Computed values

Calculations on monoclinic AgMg6La2 (C2/m, monoclinic) with DFT-r2SCAN yield an atomic volume of 26 Å³ per atom.
With r2SCAN+rVV10, we obtain for monoclinic InPd2F8 (C2/m, monoclinic) an atomic volume of 13 Å³ per atom.
Experiment gives AuSrSb (P63/mmc) a volume of 27.40 Å³/atom (diffraction). With r2SCAN+rVV10, we obtain for hexagonal AuSrSb (P63/mmc, hexagonal) an atomic volume of 28 Å³ per atom.
Calculations on tetragonal GaNbMn2 (P4/mmm, tetragonal) with DFT-r2SCAN yield an atomic volume of 15 Å³ per atom.
With DFT-r2SCAN, we obtain for GaAl7 (Fm-3m) an atomic volume of 16 Å³ per atom.
With DFT-r2SCAN, we obtain for orthorhombic Cu2La2Si (Cmmm, orthorhombic) an atomic volume of 22 Å³ per atom.
Experimentally, Gd3Sb5O12 (I-43m) has a volume of 16.80 Å³/atom (diffraction). With DFT-r2SCAN, we obtain for cubic Gd3Sb5O12 (I-43m, cubic) an atomic volume of 16 Å³ per atom.
With DFT-r2SCAN, we obtain for HgPtTeO6 (P-31c) an atomic volume of 13 Å³ per atom.
Calculations on Y2MnAgC (P4/mmm) with DFT-r2SCAN yield an atomic volume of 19 Å³ per atom.
Calculations on trigonal TbTl3As2O6 (P-3m1, trigonal) with DFT-r2SCAN yield an atomic volume of 19 Å³ per atom.
With DFT-r2SCAN, we obtain for orthorhombic Ag2Pd3Mg (Cmmm, orthorhombic) an atomic volume of 16 Å³ per atom.
With r2SCAN+rVV10, we obtain for Sc2Te (C2/m) an atomic volume of 26 Å³ per atom.
Calculations on monoclinic C13H17NO (P21, monoclinic) with r2SCAN+rVV10 yield an atomic volume of 8 Å³ per atom.
Calculations on tetragonal HgMgS2 (I-42d, tetragonal) with DFT-r2SCAN yield an atomic volume of 24 Å³ per atom.
With DFT-r2SCAN, we obtain for orthorhombic Rh3TiSc2 (Cmmm, orthorhombic) an atomic volume of 16 Å³ per atom.
Calculations on tetragonal InMg2Ca3 (P4/mmm, tetragonal) with DFT-r2SCAN yield an atomic volume of 30 Å³ per atom.
In experiments on Pu2Te4O11Cl2 (P-1), the volume is 18.07 Å³/atom (100 K, diffraction). Calculations on triclinic Pu2Te4O11Cl2 (P-1, triclinic) with r2SCAN+U yield an atomic volume of 19 Å³ per atom.
With r2SCAN+rVV10, we obtain for monoclinic TaAgSrS4 (P21/m, monoclinic) an atomic volume of 24 Å³ per atom.
With r2SCAN+U, we obtain for tetragonal VCs2F4 (I4/mmm, tetragonal) an atomic volume of 19 Å³ per atom.
Calculations on BaAu2SnGe (P4/nmm) with DFT-r2SCAN yield an atomic volume of 24 Å³ per atom.
With DFT-r2SCAN, we obtain for monoclinic Al11RhCa (C2/m, monoclinic) an atomic volume of 17 Å³ per atom.
In the lab, C18H8B2N4S4 (P-1) shows a volume of 13.07 Å³/atom (173 K, diffraction). With r2SCAN+rVV10, we obtain for triclinic C18H8B2N4S4 (P-1, triclinic) an atomic volume of 12 Å³ per atom.
With DFT-r2SCAN, we obtain for Ti2Pd6Pt (C2/m) an atomic volume of 15 Å³ per atom.
With DFT-r2SCAN, we obtain for monoclinic Sc4SrSi5O17 (P21/m, monoclinic) an atomic volume of 12 Å³ per atom.
Calculations on Pd8Al2Se (P4/mmm) with DFT-r2SCAN yield an atomic volume of 15 Å³ per atom.
Calculations on orthorhombic CaTi2O9P2 (Pnma, orthorhombic) with r2SCAN+U yield an atomic volume of 12 Å³ per atom.
With r2SCAN+rVV10, we obtain for orthorhombic C9H3Cl4NO2 (P212121, orthorhombic) an atomic volume of 14 Å³ per atom.
With DFT-r2SCAN, we obtain for monoclinic NbCoS2 (P21/c, monoclinic) an atomic volume of 16 Å³ per atom.
With DFT-r2SCAN, we obtain for monoclinic LaBS3O12 (C2/c, monoclinic) an atomic volume of 14 Å³ per atom.
In the lab, Na2S5 (Pnma) shows a volume of 23.19 Å³/atom (diffraction). Calculations on orthorhombic Na2S5 (Pba2, orthorhombic) with DFT-r2SCAN yield an atomic volume of 23 Å³ per atom.
Calculations on orthorhombic TaCrBiO6 (Cmm2, orthorhombic) with r2SCAN+U yield an atomic volume of 12 Å³ per atom.
With DFT-r2SCAN, we obtain for orthorhombic Rh4FeMg3 (Pmmm, orthorhombic) an atomic volume of 14 Å³ per atom.